rev-vdW-DF2 predicts that Sn2BiNbO6 (R3) (+4.5% uniaxial strain along [11-20], other dimensions held) has a hole eff. mass (directional harmonic avg.) of 0.725 mₑ, a strain energy Es of 13.58 meV per atom and a stress along the uniaxial loading direction (positive for tension) of 5.627 GPa. DFT-r2SCAN predicts that Rb2Se5 (C2/m) has a hole eff. mass (directional harmonic avg.) of 0.538 mₑ. mTASK predicts that YAgSSe (P21) (at 2 GPa) has a hole eff. mass (directional harmonic avg.) of 0.568 mₑ. DFT-PBEsol predicts that Ag3TeSe3Br (R3m) has a hole eff. mass (directional harmonic avg.) of 0.827 mₑ. TASK predicts that C4H4Cl2 (P-1) (at 4.5 GPa) (remark: doubtful) has a hole eff. mass (directional harmonic avg.) of 2.204 mₑ. M11-L gives Mg3Zn3S4Se2 (P3m1) a hole eff. mass (directional harmonic avg.) of 0.607 mₑ. DFT-r2SCAN predicts that KCN (R3m) has a hole eff. mass (directional harmonic avg.) of 3.520 mₑ. DFT-r2SCAN gives ordered Cs0.5K1.5S (P-4m2) (on the lattice of CsRb3S2) a hole eff. mass (directional harmonic avg.) of 2.700 mₑ, a polycrystalline shear modulus in the Voigt-Reuss-Hill approximation of 5.23 GPa, a Hill-averaged Young's modulus of 13.65 GPa, an elastic modulus C11 of 19.86 GPa and an elastic modulus C12 of 10.33 GPa. Experimentally, CdAs2 (I4122) has a hole mass of 0.346 m_e (in the basal plane, cyclotron resonance). DFT-r2SCAN gives CdAs2 (Pna21) (remark: doubtful) a hole eff. mass (directional harmonic avg.) of 0.607 mₑ. DFT-r2SCAN gives Ag3PSe4 (Pmn21) (+1.6% biaxial strain in the (100) plane) a hole eff. mass (directional harmonic avg.) of 0.955 mₑ, a strain energy Es of 2.687 meV per atom and a mean in-plane stress (negative in compression) of 1.126 GPa. DFT-r2SCAN gives Ba3Sr2CdO6 (C2) (remark: doubtful) a hole eff. mass (directional harmonic avg.) of 4.401 mₑ. optB88-vdW predicts that Ca2AgCuS2F2 (P-4m2) (remark: doubtful) has a hole eff. mass (directional harmonic avg.) of 0.964 mₑ.